DFT results

Compound	Symmetry	System	Method	Remark	Result	experiment
TlInSSe	R3m, #160	-	PBEsol	-	density 7.207 g/cm³; mean distance to the nearest neighbour 2.807 Å; lattice constant a 3.929 Å; lattice constant c 22.25 Å; mean distance from the In site to its 6 nearest neighbours 2.709 Å	-
FeCoB2	I-4m2	+1% uniaxial strain along [100]	PBEsol	-	magnetic moment 0.38 μB per atom	-
In₂PAs	P-4m2, #115	+1.6% isotropic strain within the (110) plane	PBEsol	-	lowest optical phonon at the zone centre (negative if imaginary) 56.34 cm⁻¹	-
famatinite Cu3SbS4	I-42m	+3% biaxial strain in the (100) plane	TPSS	-	density of states within about 0.2 eV of the Fermi level 0.199 states/eV per atom	-
NiHfO₃	R-3, #148	-	PET-OMat-S (machine-learned potential)	-	bulk modulus 163 GPa	-
BaLaTi₂O₆	Fm-3m, #225	lattice fixed to that of BaLaFe₂O₆	r2SCAN	-	density of states within about 0.2 eV of the Fermi level 0.254 states/eV per atom	-
VTi₃O₈	C222, #21	-	SevenNet-0 (machine-learned potential)	-	lowest optical phonon at the zone centre (negative if imaginary) -142.5 cm⁻¹	-
SiO2	C2	-	BKS (force field)	-	volume 17.6 Å³ per atom	SiO2 (P3221): volume = 13.03 Å³/atom (diffraction)
Ga2Al2P3As	Cm	-	GFN1-xTB (tight binding)	-	volume 22.0 Å³ per atom	-
AgCuPt	P3m1	-	LAK	-	density of states within about 0.2 eV of the Fermi level 0.326 states/eV per atom; mean Fermi velocity 9.334 10⁵ m/s	-
CrSe2	-	sheet, +4% uniaxial strain in its plane, at right angles to a shortest lattice vector	LDA	-	density of states within about 0.2 eV of the Fermi level 0.875 states/eV per atom; spin polarisation near the Fermi level 88.12 %; largest spin moment on one atom 2.289 μB; energy relative to the unstrained cell 8.474 meV/atom; uniaxial stress, positive in tension 1.986 N/m	-
TaAl	Pm-3m, #221	-	PBE	-	volume 16.7 Å³ per atom	-
wurtzite GaP	P63mc	-1.5% biaxial strain in the (0001) plane	TASK	-	calculated band gap 2.26 eV	GaP (P63mc): band gap = 2.19 eV (nanostructure, film, 10 K, photoluminescence excitation)
iridium(IV) selenide (IrSe₂)	P-3m1, #164	+2.4% isotropic strain within the (0001) plane	rev-vdW-DF2	-	volume 20.8 Å³ per atom	unstrained IrSe2 (Pnma): volume = 19.35 Å³/atom (diffraction)
Pb₄HgSnTe₆	P-3m1, #164	-	PBEsol	doubtful: it includes the strain energy of another functional's geometry	formation energy -0.28 eV per atom	-
Ru₇Rh₃	P3m1, #156	+1% isotropic strain within the (10-10) plane	PET-MAD-S 1.6 (machine-learned potential)	-	volume 13.8 Å³ per atom	-
InGaN₂	P-4m2, #115	-	PET-MAD-S 1.6 (machine-learned potential)	-	volume 13.4 Å³ per atom	-
PbGeTi₂O₆	I4mm, #107	-1% isotropic strain within the (001) plane	PBE	-	lattice constant a 5.303 Å; lattice constant c 9.915 Å; density 5.617 g/cm³; mean distance to the nearest neighbour 1.948 Å; shortest distance from Ti to its first shell of neighbours 1.718 Å; longest distance from Ti to its first shell of neighbours 1.718 Å	-
Sr2HfNbO6	P4/mmm	-	PBEsol	-	density 6.746 g/cm³; mean distance to the nearest neighbour 2.185 Å; lattice constant a 5.738 Å; lattice constant c 4.057 Å; mean distance from the Nb site to its 6 nearest neighbours 2.013 Å	-
Pt₄SiGe₃	Pm, #6	-	PBE	doubtful: it includes the strain energy of another functional's geometry	formation energy -0.50 eV per atom	-
Cr2S3	R-3	+0.8% uniaxial strain along [0001]	LDA	-	mean transverse strain -0.220 %	-
ε-FeSi	P213	+2.4% uniaxial strain along [001]	CHGNet 0.3.0 (machine-learned potential)	-	energy relative to the unstrained cell 1.040 meV/atom; uniaxial stress, positive in tension 1.357 GPa	-
ilmenite cadmium metastannate	R-3, #148	-	PBEsol	-	volume 13.1 Å³ per atom	-
åkermanite-type Ba₂MnGe₂O₇	-	-	PBE+U	-	volume 17.2 Å³ per atom	-
SnSeS	-	two-dimensional (2D) nanosheet, +0.75% in-plane biaxial strain	RPBE	-	energy relative to the unstrained cell 1.019 meV/atom; mean in-plane stress, positive in tension 0.546 N/m	-
tantalum disulphide (TaS₂)	-	two-dimensional (2D) nanosheet, -2% in-plane biaxial strain	PET-OMat-S (machine-learned potential)	-	energy relative to the unstrained cell 12.52 meV/atom; mean in-plane stress, positive in tension -3.458 N/m	-
NbWAl₆	P4/mmm, #123	-	LDA	-	formation energy -0.28 eV per atom	-
Sc₅YN₆	C2/m, #12	-	LDA (VWN)	-	density of states within about 0.4 eV of the Fermi level 0.045 states/eV per atom	-
Rb2CuSbCl6	P-3m1	-	PBEsol	-	formation energy -1.25 eV per atom	-
Cr₂Rh₂O₇	Fd-3m, #227	-	PBE+U	-	formation energy -1.53 eV per atom	-
manganomanganic oxide (Mn₃O₄)	Fdd2, #43	uniaxially strained by -2.4% along [001], zero transverse strain	PBEsol	-	magnetic moment 0.00 μB per atom	unstrained Mn3O4 (body-centred tetragonal, I41/amd): saturation moment per atom = 0.264 μB (0 K)
BaMoS₃	P6₃/mmc, #194	+1.6% isotropic strain within the (11-20) plane	PW91	-	magnetic moment 0.26 μB per atom	-